First-principles data

HSE gives LiLuS2 [R-3m] ((0001)-plane biaxial strain: -3%) an average volume per atom of 18.6 Å3/atom.
r²SCAN predicts that Ti2InN MAX phase ((10-10)-plane biaxial strain: -0.8%) has an average volume per atom of 14.2 Å3/atom.
r²SCAN gives Y5NiSe4 [I4/m] ((001)-plane biaxial strain: +0.8%) an average volume per atom of 24.2 Å3/atom.
MACE-MPA-0 (machine-learned potential) predicts that CaBe2Ge2-type UCo2P2 has an average volume per atom of 13.7 Å3/atom.
As measured, ScB2 (P6/mmm) has a volume of 10.08 Å³/atom (diffraction). r²SCAN predicts that AlB2-type ScB2 [P6/mmm] has an average volume per atom of 10.1 Å3/atom.
r²SCAN gives BeZn4Se2Te3 [R3m] an average volume per atom of 25.0 Å3/atom.
Experimentally, WCl6 (R-3) has a volume of 25.50 Å³/atom (diffraction). vdW-DF-C09 gives α-WCl6 an average volume per atom of 23.4 Å3/atom.
When C12H9NOS2 (P21/c) at ambient pressure is measured, the volume is 11.04 Å³/atom (100 K, diffraction). rVV10 gives C12H9NOS2 [P2_1/c] (at 1 GPa) (remark: doubtful: the cell isn't fully relaxed) an average volume per atom of 10.1 Å3/atom.